DFT results

compound & space group & functional & result & experiment \\
\hline
FeNiIr2 & C2/m & r2SCAN & maximum sphere-projected spin moment 3.14 μ_B & - \\
TiTaO4 & Cmmm & r2SCAN+U & maximum sphere-projected spin moment 0.69 μ_B & - \\
NiTi$_{4}$S$_{8}$ & C2/m & r2SCAN & maximum sphere-projected spin moment 0.97 μ_B & - \\
Cr2O3 & Pbcn & r2SCAN+U & maximum sphere-projected spin moment 2.38 μ_B; energy difference E$_{non}$-AM − E$_{AM}$ between the most stable non-altermagnetic and altermagnetic orders -14 meV per magnetic atom & Cr2O3 (corundum, R-3c): ordered moment 2.8 μB (for Cr, neutron diffraction) \\
FePd$_{4}$Zn & P4/mmm & r2SCAN & maximum sphere-projected spin moment 3.43 μ_B & - \\
Sc2PaMoO8 & Cmmm & r2SCAN & maximum sphere-projected spin moment 0.47 μ_B & - \\
ZnMnF4 & P21/c & r2SCAN+U & maximum sphere-projected spin moment 4.24 μ_B; energy difference E$_{non}$-AM − E$_{AM}$ between the most stable non-altermagnetic and altermagnetic orders -0.5 meV per magnetic atom & - \\
BaCrV$_{2}$O$_{8}$ & P$\bar{3}$m1 & r2SCAN+U & maximum sphere-projected spin moment 1.66 μ_B & - \\
Ra2MgNpO6 & Fm-3m & r2SCAN+U & maximum sphere-projected spin moment 1.06 μ_B & - \\
HfCrAl & Imma & r2SCAN & maximum sphere-projected spin moment 2.81 μ_B; energy difference E$_{non}$-AM − E$_{AM}$ between the most stable non-altermagnetic and altermagnetic orders -90 meV per magnetic atom & - \\
SrNiP$_{2}$O$_{7}$ & P2$_{1}$/c & r2SCAN+U & maximum sphere-projected spin moment 1.71 μ_B; energy difference E$_{non}$-AM − E$_{AM}$ between the most stable non-altermagnetic and altermagnetic orders -0.2 meV per magnetic atom & - \\
YMnAl$_{5}$ & P4/mmm & r2SCAN & maximum sphere-projected spin moment 2.66 μ_B & - \\
CoF2 & Pa-3 & r2SCAN+U & maximum sphere-projected spin moment 2.66 μ_B; avg. spin splitting (VBM − 1 eV to VBM) 0.026 eV; mean spin splitting ⟨ΔE$_{s}$⟩ of the empty bands (lowest 1 eV) 0.006 eV; energy difference E$_{non}$-AM − E$_{AM}$ between the most stable non-altermagnetic and altermagnetic orders 0.1 meV per magnetic atom & CoF2 (P42/mnm): ordered moment 2.57 μB (for Co, at a low temperature) \\
CrPd12In3 & P4/mmm & r2SCAN & maximum sphere-projected spin moment 3.33 μ_B & - \\
CaPb2IrO6 & P21/c & r2SCAN & maximum sphere-projected spin moment 0.93 μ_B; avg. spin splitting (VBM − 1 eV to VBM) 0.026 eV; mean spin splitting ⟨ΔE$_{s}$⟩ of the empty bands (lowest 1 eV) 0.010 eV; energy difference E$_{non}$-AM − E$_{AM}$ between the most stable non-altermagnetic and altermagnetic orders 14 meV per magnetic atom & - \\
MnSc2VO6 & P1 & r2SCAN+U & maximum sphere-projected spin moment 4.06 μ_B & - \\
MoFeIr6 & P4/mmm & r2SCAN & maximum sphere-projected spin moment 3.40 μ_B & - \\
Cr$_{5}$SiB$_{2}$ & I4/mcm & r2SCAN & maximum sphere-projected spin moment 1.62 μ_B; energy difference E$_{non}$-AM − E$_{AM}$ between the most stable non-altermagnetic and altermagnetic orders -19 meV per magnetic atom & - \\
Ti4TaFe5 & P4/mmm & r2SCAN & maximum sphere-projected spin moment 1.27 μ_B & - \\
ZnCoIrO$_{6}$ & P$\bar{3}$1c & r2SCAN+U & maximum sphere-projected spin moment 0.62 μ_B & - \\
Li$_{2}$GeVO$_{5}$ & P4/nmm & r2SCAN+U & maximum sphere-projected spin moment 0.71 μ_B & - \\
CrCo2Zn & P4/mmm & r2SCAN & maximum sphere-projected spin moment 1.79 μ_B & - \\
Magnéli phase Ti$_{9}$O$_{17}$ & - & r2SCAN+U & maximum sphere-projected spin moment 0.58 μ_B & - \\
CoIn$_{2}$Te$_{4}$ & I$\bar{4}$2m & r2SCAN+rVV10 & maximum sphere-projected spin moment 2.30 μ_B & - \\
HgIr$_{2}$O$_{6}$ & C2/m & r2SCAN & maximum sphere-projected spin moment 0.64 μ_B & - \\
TlAgNpSe3 & Cmcm & r2SCAN+rVV10 & maximum sphere-projected spin moment 3.11 μ_B & - \\
Fe$_{3}$N & C222$_{1}$ & r2SCAN & maximum sphere-projected spin moment 2.55 μ_B; energy difference E$_{non}$-AM − E$_{AM}$ between the most stable non-altermagnetic and altermagnetic orders -149 meV per magnetic atom & Fe3N (P6322): ordered moment 2.2 μB (powder, for Fe, 4.2 K, time-of-flight neutron diffraction) \\
CoNiIr$_{2}$ & I$\bar{4}$m2 & r2SCAN & maximum sphere-projected spin moment 1.89 μ_B & - \\
CsUIrO6 & Imma & r2SCAN & maximum sphere-projected spin moment 0.43 μ_B; avg. spin splitting (VBM − 1 eV to VBM) 0.035 eV; mean spin splitting ⟨ΔE$_{s}$⟩ of the empty bands (lowest 1 eV) 0.012 eV & - \\
La$_{2}$CoIr$_{3}$As$_{4}$ & P$\bar{4}$m2 & r2SCAN & maximum sphere-projected spin moment 1.53 μ_B & - \\
TlCr(SO$_{4}$)$_{2}$ & C2/m & r2SCAN+U & maximum sphere-projected spin moment 2.43 μ_B & - \\
Mn3GeI8 & R-3m & r2SCAN+U+rVV10 & maximum sphere-projected spin moment 4.63 μ_B & - \\